Calculated properties

With DFT-LDA, we obtain for B2 FeRh a net magnetic moment μ of 2.00 μB per atom. Measurements on it find a saturation moment per atom of 1.85 μB (CsCl-type, polycrystal, 52.0 at.% Rh; high-temperature ferromagnetic phase, extrapolated to 0 K, magnetization).
With OFR2, we obtain for Co₃Mn (P6̄m2, No. 187) (on the lattice of WCo3) a net magnetic moment μ of 2.11 μB per atom. In experiments on unstrained Co0.75Mn0.25 (alloy, Fm-3m), the saturation moment per atom is 0.5 μB (magnetisation).
Calculations on CoIrMnGe (F4̄3m, No. 216) with HSE06 hybrid DFT yield a net magnetic moment μ of 1.29 μB per atom.
Calculations on Ga₂Cr₂Er (I4/mmm, No. 139) with r2SCAN meta-GGA yield a net magnetic moment μ of 0.55 μB per atom.
Calculations on Pb₃Ru₄Mn (I4/mmm, No. 139) with optB88-vdW yield a net magnetic moment μ of 0.00 μB per atom.
With PBEsol+U, we obtain for NiPb₂F₆ (P3̄m1, No. 164) (on the lattice of Ba2NiF6) a net magnetic moment μ of 0.22 μB per atom.
With r2SCAN meta-GGA, we obtain for Ti2Cr6C4AsP3 (Cm) (remark: doubtful) a net magnetic moment μ of 0.47 μB per atom.
Calculations on γ′-Co₃Ti with PBEsol+SOC yield a net magnetic moment μ of 0.62 μB per atom.